Computed values

When MoReTe4 (P-6m2, hexagonal) is calculated with rev-vdW-DF2, the volume is 26 Å³/atom. When PdCu2O4 (I4_1/a, tetragonal) is calculated with DFT (PBEsol), the volume is 10 Å³/atom. We ran Tersoff (force field) on CSi7 (Pm, monoclinic) (-4.5% uniaxial strain parallel to [100]) and found that its volume is 17 Å³/atom. When ordered MgS0.5Se0.5 (P-4m2, tetragonal) (+2.4% biaxial strain parallel to (001)) is calculated with DFT-LDA, the volume is 24 Å³/atom. We ran DFT (r2SCAN) on HfWN2 (P-3m1, trigonal) and found that its volume is 11 Å³/atom. We ran DFT (PBEsol) on ordered Hf0.5Ti0.5O2 (P-4m2, tetragonal) and found that its volume is 10 Å³/atom. We ran PBE+D3+U on CuSbCl2I2 (P3m1, trigonal) (pressurized to 1 GPa) and found that its volume is 27 Å³/atom. When Cu2CdWO4 (I4mm) (at 8 GPa) is calculated with PET-MAD-S 1.6 (machine-learned potential) (remark: doubtful), the volume is 12 Å³/atom. When Ru3NiCuAl3 (Amm2, orthorhombic) (-0.5% biaxial strain parallel to (001)) is calculated with DFT (PBEsol), the volume is 13 Å³/atom. When ordered Mg0.25Cd0.25Zn0.5S (Pm, monoclinic) is calculated with DFT (PBE), the volume is 22 Å³/atom. We ran DFT (PBEsol) on Sn2ScTaO6 (Fm-3m, cubic) (pressurized to 5 GPa) and found that its volume is 13 Å³/atom. We ran PET-MAD-S 1.6 (machine-learned potential) on HfTaAlC (P-3m1, trigonal) (+2.4% uniaxial strain parallel to [0001]) and found that its volume is 15 Å³/atom. When LiTaSe3 (R-3c, rhombohedral) is calculated with DFT (PBEsol), the volume is 22 Å³/atom. We ran DFT (PBEsol) on LaRu2P2 (I4/mmm, tetragonal) and found that its volume is 17 Å³/atom. When Nb6CN2 (P-3m1, trigonal) (-2% biaxial strain parallel to (0001)) is calculated with DFT (r2SCAN), the volume is 14 Å³/atom. When ordered InTe0.25Se0.5S0.25 (P3m1, trigonal) is calculated with PET-MAD-S 1.6+D3(BJ) (machine-learned potential), the volume is 30 Å³/atom. We ran DFT (PBEsol) on wurtzite beryllium selenide (P6_3mc, hexagonal) and found that its volume is 17 Å³/atom. We ran CHGNet 0.3.0 (machine-learned potential) on CoPtAl2 (P4/mmm, tetragonal) (+2% biaxial strain parallel to (001)) and found that its volume is 13 Å³/atom. When ordered InTe0.5Se0.5 (R3m, rhombohedral) is calculated with PET-MAD-S 1.6+D3(BJ) (machine-learned potential), the volume is 32 Å³/atom. We ran DFT (r2SCAN) on WGeO4 (Pnna) (+0.5% biaxial strain in the (010) plane) and found that its volume is 13 Å³/atom. We ran rev-vdW-DF2 on ReMo3S5Te3 (P3m1, trigonal) and found that its volume is 20 Å³/atom. When Hf3ZrCAs3 (Amm2, orthorhombic) is calculated with PET-OMAD-S (machine-learned potential), the volume is 18 Å³/atom. When 2H-tungsten(IV) selenide (+3% biaxial strain parallel to (0001)) is calculated with PET-MAD-S 1.6+D3(BJ) (machine-learned potential), the volume is 22 Å³/atom. When unstrained WSe2 (P63/mmc) is measured, the volume is 20.15 Å³/atom (diffraction). We ran GFN1-xTB (tight binding) on AlB5As6 (Amm2) and found that its volume is 18 Å³/atom. When tungsten mononitride (WN) (P6_3/mmc, hexagonal) (-1.5% biaxial strain parallel to (0001)) is calculated with DFT (PBE), the volume is 10 Å³/atom. In experiments on unstrained WN (P-6m2), the volume is 10.23 Å³/atom (diffraction). When V4C (Pm-3m, cubic) is calculated with DFT (PBE), the volume is 13 Å³/atom. We ran PET-OMat-S (machine-learned potential) on D019 V3Sn (P6_3/mmc, hexagonal) (pressurized to 4 GPa) and found that its volume is 15 Å³/atom. As measured, V3Sn (P63/mmc) at ambient pressure has a volume of 15.99 Å³/atom (diffraction). When defect chalcopyrite cadmium indium telluride (I-4, tetragonal) is calculated with WC, the volume is 34 Å³/atom. In experiments on it, the volume is 34.10 Å³/atom (diffraction). When B8 aluminium arsenide is calculated with GFN1-xTB (tight binding) (remark: doubtful: it relaxed to a cell whose proportions differ from the given one's by over 8%), the volume is 17 Å³/atom. In the lab, AlAs (F-43m) shows a volume of 22.67 Å³/atom (diffraction). When ThSe2 (Pnma) is calculated with r²SCAN+SOC, the volume is 26 Å³/atom. Measurements on it find a volume of 25.41 Å³/atom (diffraction). When silver bismuth sulphide (AgBiS2) (R-3m, rhombohedral) is calculated with vdW-DF-cx, the volume is 22 Å³/atom. In the lab, AgBiS2 (P-3m1) shows a volume of 22.79 Å³/atom (diffraction). When Ta5Pt3Si8 (Pm, monoclinic) (+2.25% biaxial strain parallel to (001)) is calculated with DFT (r2SCAN), the volume is 15 Å³/atom.